First-principles data

Compound  Space group  Case  Method  V/N [Å³/atom]  experimental value
NbBr4  C2/m  +3% biaxial strain in the (100) plane  LDA  27  unstrained NbBr4 (C2/m): volume = 28.93 Å³/atom (298 K, diffraction)
LaAsTe3  P2_1/m, monoclinic  -  LDA  29  -
ordered InGa0.5Al0.5O3  P-6m2, hexagonal  -1.5% biaxial strain in the (0001) plane  MACE-MPA-0 (machine-learned potential)  11  -
WVC2  Pmm2, orthorhombic  -  optB88-vdW  10  -
L12 FeNi3  Pm-3m, cubic  -  PW91  11  volume = 11.14 Å³/atom (diffraction)
ordered Ta0.5Nb0.5P  Imm2, orthorhombic  +1.2% biaxial strain in the (010) plane  SevenNet-0 (machine-learned potential)  16  -
Zn (zinc metal)  I-43d, cubic  -  SevenNet-l3i5 (machine-learned potential)  16  Zn (P63/mmc): volume = 15.21 Å³/atom (diffraction)
VTiC2  R-3m, rhombohedral  -  GFN1-xTB (tight binding)  9  -
TaSiC2  R3m, rhombohedral  -1.6% uniaxial strain along [1-100]  PET-OMAD-S (machine-learned potential)  12  -
PtVTe4  P2/m, monoclinic  -3% biaxial strain in the (100) plane  PBE+D3(BJ)  24  -
SnGeSi  C2/m, monoclinic  -  GFN1-xTB (tight binding)  26  -
SiTi  I-4m2  -  PBE  16  -
ordered Hf0.5Zr0.5SeTe  Pm, monoclinic  +1% uniaxial strain along [010]  PBE+D3(BJ)  27  -
Ru8Nb4TaTi3  P4mm, tetragonal  +0.5% biaxial strain in the (100) plane  PET-OMat-S (machine-learned potential)  16  -
Ti2NBr  P-6m2  -  PBEsol  13  -
SnO2 (tin(IV) oxide)  P3_221, trigonal  -  PBE+D3(BJ)  16  SnO2 (P42/mnm): volume = 11.91 Å³/atom (diffraction)